Computed values

Q: What does r2SCANh give for chalcopyrite ZnGeP2 (I-42d)?
A: The calculated smallest direct gap is 2.08 eV, the mass per unit volume is 4.18 g/cm^3 and the E_compound − E_competing phases is -43 meV per atom.
Measurements on ZnGeP2 (I-42d) find a smallest direct gap of 2.34 eV (300 K, reflectance spectra) and a density of 4.175 g/cm³ (chalcopyrite).

Task: estimate the HSE06 result for Ge₄Se₃S (Pmn2₁).
Answer: calculated smallest direct gap 1.18 eV

Q: What does HSEsol give for La₂SbH₃ (C2/m)?
A: The calculated smallest direct gap is 1.22 eV, the mass per unit volume is 6.14 g/cm^3 and the E_compound − E_competing phases is 5 meV per atom.

Q: What does HSE06 give for layered perovskite Ca₃Ti₂O₇?
A: The calculated smallest direct gap is 4.11 eV.
As measured, Ca3Ti2O7 (Cmc21) has a band gap of 3.94 eV (single crystal, 300 K, optical absorption).

Q: What does HSE06 give for TiGeTe₄ (Cmc2₁)?
A: The calculated smallest direct gap is 0.78 eV.

Task: estimate the r2SCANh result for Ag3SbS4 (Pmn21).
Answer: calculated smallest direct gap 1.21 eV, mass per unit volume 4.91 g/cm^3 and E_compound − E_competing phases 0 meV per atom

Task: estimate the HSE06 result for Pb₆SiO₈ (P6₃mc).
Answer: calculated smallest direct gap 3.36 eV and calculated fundamental gap including spin–orbit effects 3.23 eV

Q: What does HSE06 give for Ca₂VO₃ (C2/m)?
A: The calculated smallest direct gap is 3.52 eV, the mass per unit volume is 4.04 g/cm^3 and the E_compound − E_competing phases is 28 meV per atom.

Task: estimate the HSE06 result for CdIn₄Sb₄S (R3m).
Answer: calculated smallest direct gap 0.29 eV and calculated fundamental gap including spin–orbit effects 0.00 eV

Q: What does HSE06+D3 give for Te₄O₉ (R3̄)?
A: The calculated smallest direct gap is 3.89 eV, the calculated fundamental gap including spin–orbit effects is 3.71 eV, the mass per unit volume is 6.08 g/cm^3 and the E_compound − E_competing phases is -7 meV per atom.
Experimentally, Te4O9 (R-3) has a density of 5.9 g/cm³ (single crystal).

Task: estimate the HSE06 result for Ba₂GdInSe₅ (Cmc2₁).
Answer: calculated smallest direct gap 2.04 eV and calculated fundamental gap including spin–orbit effects 1.94 eV
As measured, Ba2GdInSe5 (Cmc21) has a band gap of 2.24 eV (diffuse reflectance).

Q: What does HSE06 give for CuInGeSe4 (I-4)?
A: The calculated smallest direct gap is 1.58 eV and the calculated fundamental gap including spin–orbit effects is 1.49 eV.
Measurements on CuInGeSe4 (tetragonal) find a band gap of 1.26 eV.

Task: estimate the HSE06 result for CuSbS (Pnma).
Answer: calculated smallest direct gap 0.65 eV and calculated fundamental gap including spin–orbit effects 0.57 eV

Q: What does HSE06 give for Zn2SnSiP4 (I-4)?
A: The calculated smallest direct gap is 2.17 eV.

Q: What does HSE06 give for MgHg₂Cd₂Te₅ (I4̄m2)?
A: The calculated smallest direct gap is 1.05 eV and the calculated fundamental gap including spin–orbit effects is 0.76 eV.

Task: estimate the HSE06 result for GaAl₄As₅ (Imm2).
Answer: calculated smallest direct gap 2.12 eV and calculated fundamental gap including spin–orbit effects 1.97 eV